DFT results

W3SiC (Cmcm) | PBEsol | V/N 13.0 A^3/atom
monoclinic CsNaZnS₂ (C2/c), +1.5% uniaxial deformation along [100] | PBEsol | hole eff. mass (directional harmonic avg.) 0.790 m₀ | strain energy E_s 0.195 meV per atom | uniaxial stress σ (positive in tension) 0.204 GPa
cubic Ba₂UMnS₆ (Fm3̄m) | PBEsol | net magnetization 0.50 μ_B/atom
rhombohedral NbReS₄ (R3m) | r2SCAN+D3(BJ) | V/N 18.1 A^3/atom
monoclinic CmS₂ (P2₁/m), +0.8% uniaxial deformation along [001] | HSE06 | highest spin magnetic moment among all atomic sites 6.771 μB
NbMo3Se6Te2 (P3m1), at 2 GPa | LDA | DOS near E_F (about ±0.4 eV) 0.294 states/eV per atom
Ag4AuIn3 (P2/m), on the lattice of Ag4CuIn3 | PBEsol | DOS near E_F (about ±0.2 eV) 0.249 states/eV per atom
tetragonal Mn₂B (I4/mcm), at 4 GPa | optB88-vdW | calculated E_gap 0.00 eV [measured: Mn2B (phase not stated) at ambient pressure: band gap = 0 eV (a metal, no gap)]
tetragonal TiTaNiGa₅ (P4/mmm) | TM | DOS near E_F (about ±0.2 eV) 0.630 states/eV per atom | DOS spin polarization near E_F -0.59 % | highest spin magnetic moment among all atomic sites 0.512 μB
orthorhombic ordered MgSb₀.₅As₁.₅ (Cmc2₁) | PET-OMat-S+D3(BJ) (machine-learned potential) | minimum optical phonon frequency ω_min at the Γ point (imaginary modes negative) 34.01 cm^-1
tetragonal Ta₈N (P4₂/mnm) | PBEsol | bulk modulus K 230 GPa
trigonal Sn₄FeAl₂O (P3̄m1) | PBEsol | net magnetization 0.24 μ_B/atom
tetragonal CsCuCoS₂ (I4̄m2), uniaxial ε_[001] = +4.5%, ε_⊥ = 0 | PBEsol | DOS near E_F (about ±0.2 eV) 0.818 states/eV per atom | DOS spin polarization near E_F -55.70 % | highest spin magnetic moment among all atomic sites 1.895 μB | strain energy E_s 6.965 meV per atom | uniaxial stress σ (positive in tension) 2.659 GPa
hexagonal Ti₂Sn (P6₃/mmc) | r²SCAN | DOS near E_F (about ±0.2 eV) 0.446 states/eV per atom
B6N5Sb (Cm) | GFN1-xTB (tight binding) | V/N 8.5 A^3/atom
Ti (Fm-3m) | PET-MAD-S 1.6 (machine-learned potential) | V/N 17.7 A^3/atom [measured: Ti (P63/mmc): volume = 17.64 Å³/atom (diffraction)]
tetragonal La₂Rh₄PdBi₃ (P4̄m2) | PBEsol (remark: without LO-TO splitting) | highest Γ-point phonon frequency 214 cm^-1
tetragonal La₂Ni₃MnGe₄ (P4̄m2) | PBEsol (remark: doubtful) | DOS spin polarization near E_F 22.54 %
Ta4Nb4Mo (I4/mmm) | MS-B86bl | DOS near E_F (about ±0.2 eV) 1.204 states/eV per atom
hexagonal FeGaO₃ (P6₃/mmc), parallel spins | LDA | net magnetization 0.97 μ_B/atom [measured: FeGaO3 (orthorhombic Pc2_1n, Pna21): saturation moment per atom = 0.09 μB (ceramic, 5 K, vibrating sample magnetometry)]
Li2HgSiSSe3 (P1), P1 order with 67% unlike pairs | PBEsol | calculated E_gap 2.00 eV
CdHg3S4 (P-43m) | HISS | calculated direct band gap 1.237 eV | hole eff. mass (directional harmonic avg.) 0.246 m₀
Ti4W5 (P-3m1), -2% biaxial strain in the (10-10) plane | r²SCAN | c 7.905 Å | volumetric mass density 13.06 g/cm3 | mean NN distance 2.570 Å | shortest Ti–neighbor distance in the first coordination shell 2.558 Å | longest Ti bond length in the first coordination shell 3.220 Å | (101̄0) out-of-plane strain 2.020 %
monoclinic HfS₃ (P2₁/m), -3% uniaxial deformation along [100] | HSE06+D3 | calculated E_gap 1.87 eV [measured: unstrained HfS3 (ZrSe3 type, P21/m): optical gap = 2.8 eV (optical absorption)]
W3S2Se4 (P3m1) | HLE16 | calculated direct band gap 0.504 eV
tetragonal LiTaO₃ (P4/mbm) | rVV10 | total energy with respect to the Cmcm structure -108.2 meV per atom
cubic CrIrCoSn (F4̄3m) | PBEsol | ΔE_f 0.01 eV per atom
MnSe (P63mc) | r²SCAN (remark: not the ground state) | net magnetization 2.50 μ_B/atom
monoclinic C₁₀H₄F₃NO₂S (P2₁/c), at 4 GPa | LDA (remark: doubtful) | hole eff. mass (directional harmonic avg.) 4.351 m₀
tetragonal ScCrC₂ (P4/nmm) | mBEEF | calculated E_gap 0.00 eV
tetragonal BaCu₂GeS₄ (I4̄2m) | PBEsol | energy at which optical absorption first reaches 10 per micrometre 1.850 eV | reflectance at 589 nm 32.38 % | index of refraction n for 589 nm light 3.385 | k (193 nm) 1.898
Ga2Bi2Te5 (P-3m1) | r2SCAN+rVV10 | ΔE_f -0.22 eV per atom